First-principles data

SevenNet-l3i5 (machine-learned potential) run on copper silver bismuth fluoride CuAgBiF8 [Cm], -1.5% uniaxial strain along [100] finished: cell volume per atom = 15.4 Å³/atom
GFN1-xTB (tight binding) run on C3Si [Pmma], +3% biaxial strain in the (001) plane finished: cell volume per atom = 8.6 Å³/atom
r2SCAN meta-GGA run on K4Cd4As2BiSb [I4mm] finished: cell volume per atom = 30.3 Å³/atom
DFT-LDA run on C6H10F6N2Si [P2/c], at 8 GPa finished: cell volume per atom = 7.2 Å³/atom; vs measured: C6H10F6N2Si (P2/c) at ambient pressure: volume 9.40 Å³/atom (100 K, diffraction)